Calculated properties

When InAuO [Cmme] (at 3 GPa) is calculated with r²SCAN, the unit-cell edge length a is 6.091 angstrom, the lattice constant b is 8.529 angstrom, the lattice constant c is 4.406 angstrom, the ρ_calc is 9.511 g/cm3, the mean nearest-neighbor separation is 2.116 angstrom and the minimum first-shell distance around In is 2.303 angstrom. When PbSiSb2 [R3m] (at 2 GPa) is calculated with LDA, the mean density of states in a window of roughly ±0.2 eV centred on E_F is 0.357 states/eV per atom. When a sheet of ZrSSe is calculated with PET-MAD-S 1.6 (machine-learned potential), the formation enthalpy is -1.68 eV per atom. We ran optB88-vdW on a 2D form of tungsten disulfide (WS₂) (remark: without LO-TO splitting) and found that its top zone-centre optical mode is 425 cm-1. When ordered CdS₀.₈Te₀.₂ [R3m] ([0001] axis strained uniaxially by -1.5%) is calculated with Stillinger-Weber (force field), the volume is 26.2 Å³/atom. We ran GGA-PBE on h-scandium nitride [P6₃/mmc] and found that its minimum optical phonon frequency ω_min at the Γ point (imaginary modes negative) is 221.3 cm-1. We ran WC on perovskite KMgF3 [Pm-3m] and found that its volume is 12.8 Å³/atom. As measured, it has a volume of 12.70 Å³/atom (diffraction). When Sn₂ZrS₆ [C2/m] ((001) plane strained biaxially by -1.5%) is calculated with GGA-PBEsol, the electron effective mass is 0.68 mₑ. When W2CrO9 [Cmmm] is calculated with GGA-PBE, the mean density of states in a window of roughly ±0.4 eV centred on E_F is 0.244 states/eV per atom. When Cu₂CsBr₃ [Cmcm] ((001) plane strained biaxially by -2.4%) is calculated with GGA-PBE, the minimum optical phonon frequency ω_min at the Γ point (imaginary modes negative) is -30.09 cm-1, the mean clamped-ion dielectric constant is 3.586 and the direction-averaged n(0) is 1.894. When lanthanum ferrite (LaFeO₃) [R3̄c] (pressure: 4 GPa) is calculated with GGA-PBEsol, the (V − V_0)/V_0 is -2.211 %. We ran GGA-PBE on PbNiCoMn [F4̄3m] (remark: without LO-TO splitting) and found that its top zone-centre optical mode is 196 cm-1. When CuAlCo₂ [P6̄m2] is calculated with LDA, the magnetic moment is 0.36 μ_B/atom. When PbGeSi14 [P-42m] (+0.8% uniaxial strain along [001]) is calculated with GFN1-xTB (tight binding), the E_strained − E_unstrained is 0.363 meV/atom and the uniaxial stress (+ tensile, − compressive) is 0.623 GPa. When zirconium diselenide (ZrSe₂) [Fm3̄m] is calculated with revPBE (remark: doubtful), the mean density of states in a window of roughly ±0.2 eV centred on E_F is 0.447 states/eV per atom. When ordered Zr₀.₅Ti₀.₅Sn [Pmn2₁] is calculated with GGA-PBEsol, the volume is 21.0 Å³/atom. We ran GGA-PBE on ordered Mg₀.₇₅Zn₀.₂₅O [Cmmm] ([010] axis strained uniaxially by -0.8%) and found that its volume is 9.7 Å³/atom. We ran GGA-PBE on HfN [P63/mmc] (-3% biaxial strain in the (0001) plane) and found that its strain component in the direction normal to (0001) is 1.658 %. We ran LDA on InLiO [P4/mmm] and found that its formation enthalpy is -1.36 eV per atom. We ran GGA-PBEsol on rhombohedral KNbO3 [R3m] (+2% uniaxial strain along [11-20]) and found that its unit-cell edge length a is 5.657 angstrom, its lattice constant c is 6.927 angstrom, its ρ_calc is 4.611 g/cm3, its mean nearest-neighbor separation is 2.067 angstrom, its minimum first-shell distance around Nb is 1.881 angstrom and its maximum distance from Nb to its first-shell neighbors is 2.178 angstrom. As measured, unstrained KNbO3 (orthorhombic, Amm2) has a density of 4.617 g/cm³. We ran PET-MAD-S 1.6 (machine-learned potential) on In2CN [P4/mmm] and found that its volume is 13.1 Å³/atom. When ordered GeSn₁.₅Si₀.₅N₄ [Pm] ((100) plane strained biaxially by -1.5%) is calculated with GGA-PBE, the volume is 14.2 Å³/atom. We ran mBJ on TaLaCa₂O₆ [Pmm2] (pressure: 2 GPa) (remark: doubtful) and found that its hole effective mass (harmonic mean over directions) is 3.876 mₑ. We ran GGA-PBE on B2 RuZr and found that its volume is 17.5 Å³/atom. As measured, RuZr (Pm-3m) has a volume of 17.21 Å³/atom (diffraction). When TaSi₂C₃ [P3m1] (+1% biaxial strain parallel to (0001), zero out-of-plane strain) is calculated with GGA-PBEsol, the mean density of states in a window of roughly ±0.2 eV centred on E_F is 0.384 states/eV per atom, the E_strained − E_unstrained is 3.685 meV/atom and the mean in-plane stress (negative in compression) is 5.144 GPa. When titanium monosilicide (TiSi) [Cmmm] is calculated with LDA, the volume is 13.8 Å³/atom. When MgAlCH [P4/mmm] (-1.5% uniaxial strain along [110]) is calculated with r²SCAN, the volume is 9.7 Å³/atom. We ran r2SCAN+SOC on ordered In₀.₈Ga₀.₂Bi [R3m] and found that its theoretical energy band gap is 0.00 eV. When wurtzite AlSb [P63mc] is calculated with GW (G0W0@PBE), the theoretical energy band gap is 1.52 eV. In the lab, AlSb (F-43m) shows a band gap of 1.65 eV (300 K). We ran GGA-PBE on TaNBr [P3̄m1] and found that its mean density of states in a window of roughly ±0.4 eV centred on E_F is 0.517 states/eV per atom. When protoenstatite (magnesium metasilicate) is calculated with SevenNet-0 (machine-learned potential), the volume is 11.2 Å³/atom. Measurements on it find a volume of 11.19 Å³/atom (diffraction). We ran LDA on Sn₂AgLi [P3̄m1] and found that its mean density of states in a window of roughly ±0.2 eV centred on E_F is 0.386 states/eV per atom and its average v_F is 9.223 10⁵ m/s.